orthorhombic Sn₂GeSi (Pmm2); DFT (PBEsol) (remark: doubtful: it includes the strain energy of another functional's geometry); formation energy 0.1 eV atom⁻¹
orthorhombic GeSnO₄ (Cmmm); DFT (PBEsol); orientationally averaged effective hole mass (harmonic average) 1.340 m_0
Nb3Mo4 (C2/m); r2SCAN meta-GGA; DOS within ~0.2 eV of EF 0.500 states/eV per atom
AuCu3-type Sn₃Y; optB88-vdW; formation energy -0.4 eV atom⁻¹ [measured: formation enthalpy -209.2 kJ/mol (calorimetry)]
hexagonal LiRbSe₂ (P6₃/mmc); DFT (PBEsol); theoretical minimum direct energy gap 1.089 eV
KLaTi2O6 (Amm2), at 8 GPa; MACE-MPA-0 (machine-learned potential); mean atomic volume 12 A^3/atom
orthorhombic TiHfPb₂O₆ (Amm2); PBE+U; orientationally averaged effective hole mass (harmonic average) 0.571 m_0
rhombohedral AlScO₃ (R-3c); r2SCAN meta-GGA; electron effective mass 2.24 m_0
Hg3S2Se (I-4m2), on the lattice of Cd3S2Se; PET-OMat-S (machine-learned potential); elastic stiffness constant C44 22.75 GPa; ν (Hill average) 0.371; isotropic aggregate VP 3.126 km s⁻¹; transverse sound velocity vt of the polycrystalline aggregate 1.415 km s⁻¹; elastic Debye temperature θD 157.6 K
Sr2HfSnO6 (Fm-3m); r2SCAN meta-GGA; formation energy -3.1 eV atom⁻¹
MoTaN2 (P4/mmm); DFT (PBEsol); mean atomic volume 10 A^3/atom
CsCl-type CoSi (Pm-3m); DFT (PBE) (remark: doubtful: it includes the strain energy of another functional's geometry); E − E(P213) 205.8 meV per atom